Computed values

compound & space group & system & functional & remark & calculated VBM–CBM gap [eV] & lab value \\
\hline
ZnMn$_2$C & R$\bar{3}$m & (11$\bar{2}$0) slab, 8.4 Å thick film & r2SCAN & - & 0.00 & - \\
SnP$_2$O$_6$F$_2$ & P$\bar{3}$ & sheet, 2 layers thick & HSEsol & - & 6.66 & - \\
Pb$_4$MgSe$_5$ & C2/m & - & r2SCAN & - & 0.89 & - \\
Ga4Se3S & Pmc21 & sheet, 2 layers & HSE06+D3 & - & 2.60 & - \\
W$_2$SrBaO$_8$ & I$\bar{4}$ & - & HSE06 & - & 5.64 & - \\
Ga$_3$ZnCo$_4$ & P4/mmm & - & r2SCAN & - & 0.00 & - \\
InV$_4$C$_2$As & P$\bar{6}$m2 & (11$\bar{2}$0) slab, 7.6 Å thick film & HSE06 & - & 0.00 & - \\
CsBr$_2$ & C2/m & - & CAM-B3LYP & doubtful: the step to a band edge, which was taken from another method's bands, may not hold here & 5.76 & - \\
Ni$_3$Co$_2$As$_2$ & - & (010) film, approximately 11 Å thick, indexed in the ordered unit cell, with Fe on the outermost Co sites & HSE06 & - & 0.00 & - \\
Zn$_3$NiZr$_2$ & - & (10-10) film, approximately 9 Å thick, indexed in the ordered unit cell, with Ag on the outermost Zn sites & HSE12 & - & 0.00 & - \\
Au$_2$ScMg & - & (110) film, roughly 9 Å in thickness, outermost Au sites occupied by Ag & r2SCAN & - & 0.00 & - \\
Y3NiIn5 & P-62m & (10-10) surface, 6.4 Å film & HSE06 & - & 0.00 & - \\
ZnTe & C222 & - & HSE06 & - & 1.31 & ZnTe (F-43m): band gap = 2.26 eV \\
Pd5Ag4 & I4/mmm & (100) surface, 12.6 Å film & HSE06 & - & 0.00 & - \\
SrRh2Sn2 & I4/mmm & (100) surface, 8.8 Å film & HISS & - & 0.00 & - \\
Sr2PdAg & Fm-3m & - & HSE06 & - & 0.00 & - \\
Co2CuAg4Al & P4mm & - & r2SCAN & - & 0.00 & - \\
WMo & Fd-3m & (111) surface, 10.9 Å film & PBEsol & - & 0.00 & - \\
Ag$_2$ZnSiS$_4$ & Fmm2 & - & B1WC & - & 2.24 & Ag2ZnSiS4 (Pc): optical gap = 3.28 eV \\
PtMgAs & F$\bar{4}$3m & (110) slab, 6.4 Å thick film & PBEsol & - & 0.00 & - \\
Ca2Ni2Ga3 & C2/m & (100) surface, 13.4 Å film & r2SCAN & - & 0.00 & - \\
ScAsSe & Pnma & (001) surface, 13.6 Å film & r²SCAN+D3(BJ)-ATM & - & 0.42 & - \\
Ru$_4$VSc$_3$ & P4/mmm & (110) slab, 8.8 Å thick film & HSE06 & - & 0.00 & - \\
Pb$_4$MgS$_2$Se$_3$ & R3m & (11$\bar{2}$0) slab, 6.2 Å thick film & HSE06 & doubtful: the cells may differ in a second way, such as a distortion that only some of them made, so their differences needn't come from the stated change & 1.12 & - \\